Simulation summary

Calculations on KTl2Ag3S3 in P63/mmc with r²SCAN+rVV10 yield a volume of 24 Å³ per atom. With r²SCAN+U+rVV10, we obtain for RbCrCl3 in I4/mcm a volume of 25 Å³ per atom. Calculations on Cs2Rb2OCl2 in I4/mmm with r2SCAN yield a volume of 37 Å³ per atom. Calculations on Cu2CoO3 in Pmmn with PBE+U yield a volume of 11 Å³ per atom. As measured, it has a volume of 9.98 Å³/atom (diffraction). Calculations on LiGdSn2 in Cmcm with PBE yield a volume of 24 Å³ per atom. With PBE, we obtain for NaZnAs in P4/nmm a volume of 21 Å³ per atom. Calculations on SrCaCuH6 in P4/nmm with PBEsol yield a volume of 10 Å³ per atom. Calculations on SrBiCuOSe2 in P2_1/m with r²SCAN+rVV10 yield a volume of 21 Å³ per atom.